How well do first-principles methods describe SrVO2(PO4) (P21/c)?

Volume. Calculations give 12.69 Å³/atom with r2SCAN meta-GGA. Experiment gives 12.65 Å³/atom (diffraction).